Simulation summary

Formula & Symmetry & System & Method & Result & experiment \\
\hline
PtCu3Al4 & P4/mmm & - & PET-MAD-S 1.6 (machine-learned potential) & lowest optical phonon frequency at Γ (imaginary shown as negative) 76.60 cm^-1 & - \\
rhombohedral Ge2Si3 & R3m & - & DFT-PBE & lattice parameter a 3.939 angstrom; lattice constant c 48.24 angstrom; ρ 3.528 g/cm3; nearest-neighbor distance averaged over all atoms 2.404 angstrom & - \\
tetragonal Cd2ZnS3 & I-4m2 & - & MACE-MPA-0 (machine-learned potential) & V/N 24.1 Å³/atom & - \\
In2AsSb & P3m1 & - & DFT-PBE & ΔH_f -0.16 eV per atom & - \\
hexagonal IrAgGa6 & P-6m2 & external pressure of 4 GPa & SCAN & DOS within ~0.2 eV of E_F 0.346 states/eV per atom & - \\
AuGaO2 & P4/mmm & - & r2SCAN+D3(BJ) & ρ 9.514 g/cm3; nearest-neighbor distance averaged over all atoms 2.063 angstrom; lattice parameter a 3.740 angstrom; lattice constant c 3.726 angstrom; average distance from the Ga site to its 4 nearest neighbors 1.870 angstrom & - \\
Mg2CdZnO4 & P3m1 & +1.2% biaxial strain in the (11-20) plane & PET-OMat-S (machine-learned potential) & V/N 13.6 Å³/atom & - \\
hexagonal TaSTe & P-6m2 & - & r2SCAN+rVV10 & V/N 23.1 Å³/atom & - \\
IrPtCu6 & P-6m2 & - & DFT-PBEsol & ρ 13.02 g/cm3; nearest-neighbor distance averaged over all atoms 2.562 angstrom; lattice parameter a 5.187 angstrom; lattice constant c 4.207 angstrom; average distance from the Ir site to its 12 nearest neighbors 2.588 angstrom & - \\
rhombohedral Ga5P4As & R3m & - & DFT-PBE & V/N 21.4 Å³/atom & - \\
tetragonal CuAsS2 & P-4m2 & - & rSCAN & DOS within ~0.2 eV of E_F 0.238 states/eV per atom; average Fermi velocity 6.884 10⁵ m/s & - \\
bcc La & - & - & DFT-r2SCAN & V/N 38.3 Å³/atom & La (Fm-3m): volume = 37.03 Å³/atom (diffraction) \\